Computed values

With PBEsol, we obtain for a two-dimensional crystal of ScSbSe2Te (remark: doubtful) an IP of 4.67 eV. With PBE, we obtain for Hf5CO4 (R-3m) (remark: doubtful: it includes the strain energy of another functional's geometry) a formation energy from the elements of -1.92 eV per atom. Calculations on a two-dimensional crystal of NbS2 (niobium(IV) sulfide) (isotropic in-plane strain of +1.5%) with r2SCAN yield a work function of 5.42 eV. With PBEsol, we obtain for cubic ReO3 (Pm-3m) (+2% uniaxial strain along [001], other dimensions held) a frequency of the lowest Γ-point optical mode (negative values denote imaginary frequencies) of 318.4 cm⁻¹. With PW91, we obtain for monoclinic ordered Ta0.5Nb0.5Sb (Cm, No. 8) (remark: doubtful: it includes the strain energy of another functional's geometry) a formation energy from the elements of -0.05 eV per atom. With PBE+U, we obtain for orthorhombic lithium zinc iron fluoride Li2ZnFeF7 (Ima2, No. 46) a unit-cell edge length a of 10.71 Å, a cell parameter along the b axis of 6.832 Å and a lattice parameter c of 7.659 Å. Calculations on rhombohedral yttrium gallium aluminum nitride Y2GaAl2N5 (R3m, No. 160) with PBEsol yield a V/N of 13.4 A^3/atom. Calculations on monoclinic ordered MgIn0.5Al1.5O4 (Cm, No. 8) ((100) plane strained biaxially by -0.8%) with PBEsol+D3(BJ) yield a calculated E_g^dir of 3.147 eV. Calculations on tetragonal tantalum vanadium sulfide TaVS5 (I4mm, No. 107) with PBEsol yield a V/N of 31.0 A^3/atom. With HSE06@PBE, we obtain for monoclinic PbS2O5 (P2_1/c, No. 14) ((001) plane strained biaxially by +2%) a calculated band gap E_g of 4.96 eV. With PBEsol, we obtain for trigonal ordered Mg2Ge0.5Si0.5O4 (P3m1, No. 156) (+1.6% axial strain along [0001] at fixed cross-section) a calculated E_g^dir of 3.762 eV. Calculations on orthorhombic SnSi2CGe2 (Imm2, No. 44) with LDA yield a V/N of 18.6 A^3/atom. Calculations on orthorhombic Fe2Co intermetallic (Fmmm, No. 69) ((010) plane strained biaxially by -1.5%) with MEAM (force field) yield a strain energy per atom of 6.805 meV/atom and a direction-averaged in-plane stress σ_ip (positive for tension) of -6.529 GPa. With MACE-MPA-0 (machine-learned potential), we obtain for monoclinic Ru4PtCu4Al3 intermetallic (Cm, No. 8) a V/N of 13.4 A^3/atom. With PBEsol, we obtain for tetragonal Cu2PF (P-4m2, No. 115) (remark: without LO-TO splitting) a highest optical phonon frequency at Γ of 413 cm⁻¹. With PBEsol, we obtain for rhombohedral ordered Sn0.5Ge0.5Se (R-3m, No. 166) ((0001) plane strained biaxially by -1%) a strain energy per atom of 1.527 meV/atom and a direction-averaged in-plane stress σ_ip (positive for tension) of -0.956 GPa. With HSEsol, we obtain for a sheet of Hf3SnS8 (on the lattice of SnPt3S8) an IP of 6.94 eV. Calculations on trigonal CdGeSb2Se5 (P3m1, No. 156) (+1% equibiaxial strain in (0001), other strain components zero) with rev-vdW-DF2 yield a strain energy per atom of 1.610 meV/atom and a direction-averaged in-plane stress σ_ip (positive for tension) of 1.175 GPa. With PBE, we obtain for cubic barium sodium ruthenium oxide Ba2NaRuO6 (Fm-3m, No. 225) an electronic density of states near the Fermi level (within about 0.2 eV) of 0.505 states/eV per atom, a spin polarization near the Fermi level of 49.57 %, a largest local magnetic moment (spin contribution) of 0.420 Bohr magnetons, a G_H of 41.13 GPa, an isotropic Young's modulus in the Voigt–Reuss–Hill (VRH) scheme of 105.6 GPa and an elastic stiffness constant C11 of 146.6 GPa. Calculations on monoclinic ordered Sc0.8Al0.2N (C2/m, No. 12) ((010) plane strained biaxially by +1.5%) with PBE yield a V/N of 11.2 A^3/atom. With PBEsol, we obtain for LaIr5 (P6/mmm) a unit-cell edge length a of 5.317 Å, a lattice parameter c of 4.292 Å, a ρ of 17.39 g cm⁻³ and an average nearest-neighbor distance of 2.710 Å. In experiments on it, a = 5.385, c = 4.213 Å (diffraction). Calculations on rhombohedral ordered CdS0.5Se0.5 (R3m, No. 160) with PBEsol yield a V/N of 26.5 A^3/atom. With SevenNet-l3i5 (machine-learned potential), we obtain for hexagonal cobalt magnesium germanide Co4MgGe (P-6m2, No. 187) an elastic stiffness constant C44 of 29.02 GPa, a polycrystalline Poisson's ratio ν (Hill average) of 0.336, a longitudinal sound velocity v_l (polycrystalline) of 5.365 km s⁻¹, a transverse sound velocity v_t of the polycrystalline aggregate of 2.666 km s⁻¹ and a θ_D^el of 388.7 K. Calculations on trigonal tantalum niobium nitride TaNb2N3 (P-3m1, No. 164) (under 5 GPa) with r2SCAN yield a V/N of 10.6 A^3/atom. Calculations on orthorhombic magnesium manganese telluride MgMnTe2 (Pmn2_1, No. 31) with PET-OMat-S+D3(BJ) (machine-learned potential) (remark: not the ground state; without LO-TO splitting) yield a highest optical phonon frequency at Γ of 260 cm⁻¹. With PBE, we obtain for tetragonal NbN (niobium(III) nitride) (I4_1md, No. 109) an elastic stiffness constant C33 of 610.3 GPa, an elastic stiffness constant C44 of 210.9 GPa, a polycrystalline Poisson's ratio ν (Hill average) of 0.203, a longitudinal sound velocity v_l (polycrystalline) of 8.772 km s⁻¹, a transverse sound velocity v_t of the polycrystalline aggregate of 5.357 km s⁻¹ and a θ_D^el of 793.3 K. Experimentally, NbN (hexagonal epsilon-NbN, P63/mmc) has a Poisson's ratio of 0.272 (ceramic, 300 K, ultrasonic interferometry), a longitudinal speed of sound of 8.77 km/s (ceramic, 300 K, ultrasonic interferometry), a transverse speed of sound of 4.91 km/s (ceramic, 300 K, ultrasonic interferometry) and a Debye temperature of 738 K (ceramic, 300 K, from elastic constants, ultrasonic interferometry). Calculations on MgSnN2 (P-6m2) with r²SCAN+D3(BJ) yield a V/N of 12.7 A^3/atom. With revPBE, we obtain for PdAuSn2 (P-3m1) (+1.5% uniaxial strain along [0001], other dimensions held) an electronic density of states near the Fermi level (within about 0.2 eV) of 0.374 states/eV per atom and an avg. Fermi velocity v_F of 9.167 10⁵ m/s. Calculations on VNiSi (Pnma) with PBE yield a V/N of 12.2 A^3/atom. With rev-vdW-DF2, we obtain for trigonal HfTa2C2Si (P3m1, No. 156) (sheared by +1.5% between the [0001] and [1-100] axes) an electronic density of states near the Fermi level (within about 0.2 eV) of 0.401 states/eV per atom. With PBEsol, we obtain for KNi2Se2 (I4/mmm) (-2% biaxial strain in the (001) plane) a unit-cell edge length a of 3.795 Å, a lattice parameter c of 13.19 Å, a ρ of 5.497 g cm⁻³, an average nearest-neighbor distance of 2.532 Å, a shortest center-to-vertex distance in the Ni coordination polyhedron of 2.339 Å and a maximum first-shell bond length around nickel of 2.339 Å. In the lab, unstrained KNi2Se2 (I4/mmm) shows a = 3.904, c = 13.443 Å (diffraction). With MACE-MPA-0 (machine-learned potential), we obtain for a sheet of InBiPBr (+1% biaxial strain in its plane) a strain energy per atom of 0.818 meV/atom and an average in-plane stress (tensile positive) of 0.358 N/m.